First-principles data

Task: estimate the DFT-r2SCAN result for HfScTa2Ga2 (Imma, #74).
Answer: formation energy from the elements -0.4 eV per atom

Task: estimate the HISS+SOC result for LaCu2InO4 (P-3m1, #164) ((0001) in-plane biaxial strain of -3%).
Answer: calculated band gap 2.7 eV

Q: What does DFT-HSE06 give for CuAu-ordered CuInS2?
A: The unit-cell edge length a is 3.949 Å, the unit-cell parameter c is 5.523 Å, the ρ is 4.676 g cm⁻³, the mean nearest-neighbour (NN) spacing is 2.377 Å, the minimum first-shell distance around Cu is 2.343 Å and the maximum first-shell Cu–neighbour separation r_max is 2.343 Å.
In the lab, it shows a = 3.932, c = 5.498 Å (single crystal, single-crystal X-ray diffraction). In the lab, CuInS2 (chalcopyrite, I-42d) shows a density of 4.75 g/cm³.

Task: estimate the DFT-r2SCAN result for Fe (Fm-3m) (remark: doubtful).
Answer: unit-cell edge length a 3.412 Å, ρ 9.337 g cm⁻³, mean nearest-neighbour (NN) spacing 2.413 Å, minimum first-shell distance around Fe 2.413 Å and maximum first-shell Fe–neighbour separation r_max 2.413 Å
Measurements on Fe (Fm-3m) find a = 3.591 Å (γ, fcc, 295 K). Measurements on Fe (α, Im-3m) find a density of 7.87 g/cm³.

Q: What does PET-OMAD-S (machine-learned potential) give for AgCdCl3 (C2/m)?
A: The Hill shear modulus is 8.07 GPa, the Young's modulus (Voigt–Reuss–Hill average) is 21.87 GPa, the Poisson's ratio (Voigt–Reuss–Hill average) is 0.356, the longitudinal wave velocity of the polycrystalline aggregate is 2.828 km s⁻¹, the isotropic aggregate VS is 1.338 km s⁻¹ and the elastic Debye temperature θD is 155.2 K.

Q: What does DFT-r2SCAN give for Ba2LuBiO6 (R-3)?
A: The low-frequency dielectric constant is 24.

Task: estimate the DFT-HSE06 result for ScAuGaAl4 (P4/mmm).
Answer: lowest zone-centre optic mode frequency (negative when imaginary) 84.27 cm^-1

Q: What does DFT (LDA) give for Sr4Mg2BiAsSb2 (Pm, #6)?
A: The calculated band gap is 0.6 eV.

Task: estimate the WC result for SrTiF6 (Fm-3m, #225).
Answer: formation energy from the elements -3.6 eV per atom

Q: What does DFT-HSE06 give for LaNaOS (P4/nmm, #129)?
A: The calculated smallest direct gap is 4.245 eV.

Q: What does DFT-PBEsol give for rock-salt InP (Fm-3m) (-2.25% uniaxial strain along [111])?
A: The lowest zone-centre optic mode frequency (negative when imaginary) is 173.6 cm^-1.

Q: What does DFT-r2SCAN give for In5Ga2Sb3As4 (R3m, #160) (-2.4% [0001] uniaxial strain)?
A: The unit-cell edge length a is 4.398 Å, the unit-cell parameter c is 73.35 Å, the ρ is 5.590 g cm⁻³, the mean nearest-neighbour (NN) spacing is 2.616 Å, the minimum first-shell distance around In is 2.608 Å and the maximum first-shell In–neighbour separation r_max is 2.794 Å.

Task: estimate the DD-RSH-CAM result for Ca3ZnO4 (Cmmm, #65) (-2.4% [001] uniaxial strain).
Answer: calculated smallest direct gap 6.186 eV

Task: estimate the DFT-PBEsol result for Ba5Mg (P-62m, #189).
Answer: bulk modulus B0 9 GPa

Q: What does DFT-r2SCAN give for half-Heusler ZrCoBi (+1% [110] uniaxial strain)?
A: The elastic strain energy is 0.988 meV per atom and the uniaxial stress σ (positive in tension) is 1.602 GPa.

Task: estimate the HSE12s result for In4AsSb3 (R3m, #160).
Answer: calculated band gap 0.0 eV